Simulation summary

formula, symmetry, functional, result, expt.
Ce2NOCl, "P3m1, #156", SevenNet-l3i5 (machine-learned potential), elastic constant C44 28.54 GPa; Poisson's ratio (Hill average) 0.315; longitudinal speed of sound in a polycrystal 4.420 km/s; transverse speed of sound in a polycrystal 2.297 km/s; elastic Debye temperature 283.8 K, -
intermetallic Pd6IrPt, "P4/mmm, #123", SevenNet-l3i5 (machine-learned potential), elastic constant C44 96.85 GPa; Poisson's ratio (Hill average) 0.359; longitudinal speed of sound in a polycrystal 4.612 km/s; transverse speed of sound in a polycrystal 2.163 km/s; elastic Debye temperature 292.0 K, -
intermetallic Ta2VRu3, "P63/mmc, #194", MACE-MPA-0 (machine-learned potential), elastic constant C44 45.76 GPa; Poisson's ratio (Hill average) 0.384; longitudinal speed of sound in a polycrystal 5.284 km/s; transverse speed of sound in a polycrystal 2.295 km/s; elastic Debye temperature 311.4 K, -
magnesium mercury zinc sulfide MgHg2ZnS4, "R3m, #160", PET-OMat-S (machine-learned potential), elastic constant C44 17.63 GPa; Poisson's ratio (Hill average) 0.338; longitudinal speed of sound in a polycrystal 3.907 km/s; transverse speed of sound in a polycrystal 1.933 km/s; elastic Debye temperature 223.3 K, -
hexagonal-diamond Ge, "P63/mmc, #194", DFT (r2SCAN), elastic constant C44 43.57 GPa; Poisson's ratio (Hill average) 0.198; Vickers hardness (empirical estimate) 8.195 GPa; longitudinal speed of sound in a polycrystal 5.225 km/s; transverse speed of sound in a polycrystal 3.205 km/s; elastic Debye temperature 371.3 K, "Ge (Fd-3m): Poisson's ratio = 0.207 (isotropic average of measured elastic constants), microindentation hardness = 7.644 GPa, longitudinal speed of sound = 5400 m/s, transverse speed of sound = 3.1 km/s (293 K), Debye temperature = 366 K"
intermetallic WTiCo8Al2, "P3m1, #156", EAM (force field), elastic constant C44 40.70 GPa; Poisson's ratio (Hill average) 0.342; longitudinal speed of sound in a polycrystal 5.318 km/s; transverse speed of sound in a polycrystal 2.607 km/s; elastic Debye temperature 369.3 K, -
In3P2Sb, "P31m, #157", PET-OMAD-S (machine-learned potential), elastic constant C44 21.29 GPa; Poisson's ratio (Hill average) 0.305; Vickers hardness (empirical estimate) 3.669 GPa; longitudinal speed of sound in a polycrystal 4.088 km/s; transverse speed of sound in a polycrystal 2.164 km/s; elastic Debye temperature 236.7 K, -
intermetallic Sc2Cu2Al, "P4/mbm, #127", PET-MAD-S 1.6 (machine-learned potential), elastic constant C44 41.89 GPa; Poisson's ratio (Hill average) 0.329; longitudinal speed of sound in a polycrystal 5.029 km/s; transverse speed of sound in a polycrystal 2.540 km/s; elastic Debye temperature 329.4 K, -